Simulation summary

Task: estimate the DFT-r2SCAN result for KAl₂SnBi₃ intermetallic in R3m.
Answer: computed band gap 0.1 eV

Task: estimate the HSEsol result for As₄CdHgSi₂ in I4̄.
Answer: computed band gap 1.1 eV

Q: What does DD-RSH-CAM with spin-orbit coupling give for NaSbTe₂ in Fd3̄m?
A: The computed band gap is 1.2 eV.
In the lab, NaSbTe2 (alloy, Fm-3m) shows a band gap of 0.47 eV.

Task: estimate the DD-RSH-CAM with spin-orbit coupling result for the lead tin oxide PbSn₂O₆ in P4₂/mnm.
Answer: computed band gap 2.7 eV